Crystal  Symmetry  System  Theory  Result  experiment
KBe₂F₅ (potassium beryllium fluoride)  I4̄2m, no. 121  -  r²SCAN+rVV10  net magnetic moment μ 0.00 Bohr magnetons per atom  -
Ta2CoB2  Immm  -  DFT (r2SCAN)  average volume per atom 10.9 Å³ per atom  -
Sc-Ru compound Sc₂Ru  I4/mmm, no. 139  -  DFT (PBE)  net magnetic moment μ 0.00 Bohr magnetons per atom  -
Ba6Pb2O  P4/mnc  -  r²SCAN+rVV10  ρ 5.95 g/cm3; energy of cohesion 3.57 eV per atom; density of states at the Fermi energy 0.364 per eV per atom  -
Na2Te  Fm-3m  -  DFT (r2SCAN)  average volume per atom 32.1 Å³ per atom  volume = 32.42 Å³/atom (diffraction)
GdScTa₂B₆ (gadolinium scandium tantalum boride)  Pmc2₁, no. 26  -  DFT (r2SCAN)  formation energy from the elements -0.71 eV per atom  -
PbO₂ (lead oxide)  I4₁/amd, no. 141  -  hybrid DFT (HSE06)  computed band gap 0.66 eV  PbO2 (β, P42/mnm): optical gap = 1.7 eV
CaZrCoSi  P4/nmm  -  DFT (r2SCAN)  net magnetic moment μ 0.00 Bohr magnetons per atom  -
PbGeO₃  Pm3̄m, no. 221  -  hybrid DFT (HSE06)  computed band gap 0.82 eV  PbGeO3 (phase not stated): optical gap = 3.94 eV (powder, nanostructure, flower-like microstructures of nanorods 100-300 nm wide, optical absorption edge)
Cs-In-Pb compound Cs₂InPb₄  I422, no. 97  -  DFT (r2SCAN)  net magnetic moment μ 0.00 Bohr magnetons per atom  -
CsZnBrCl₃  P1, no. 1  -  DFT (r2SCAN)  ρ 2.98 g/cm3; energy of cohesion 2.68 eV per atom  -
Bi₂AlTe₂Br₅  P1̄, no. 2  gap: HSE06, wavelength: 589, thickness: 500  an independent-particle absorption spectrum (r²SCAN+D4, shifted to HSE06's gap)  computed blueshift of the optical absorption onset from the electronic band gap 0.57 eV; spread in the absorption edge across light polarizations 0.63 eV; α at λ = 589 nm 1.70 per μm; photovoltaic efficiency limit for an absorber thickness of 500 nm 14.4 %; refractive index at a wavelength of 589 nm 3.10; optical birefringence at 589 nm 0.525  -
Li13Sb3Te2  C2/m  -  DD-r²SCANH with spin-orbit coupling  computed band gap 1.95 eV  -
HfTi₂Ta₆P (hafnium titanium tantalum phosphide)  Cmcm, no. 63  -  the learned potential PET-MAD, at its own relaxed structure and not DFT's  MLIP-relaxed volume 17.45 Å³ per atom; MLIP formation energy of the MLIP-relaxed structure -0.362 eV per atom; energy above the hull after geometry optimization with a machine-learning force field alone 6 meV/atom  -
W₃AsTe₅  C2/m, no. 12  -  r²SCAN+rVV10  average volume per atom 24.7 Å³ per atom  -
CaTi₄O₉ (calcium titanium oxide)  P4/m, no. 83  -  DFT (r2SCAN)  net magnetic moment μ 0.00 Bohr magnetons per atom  -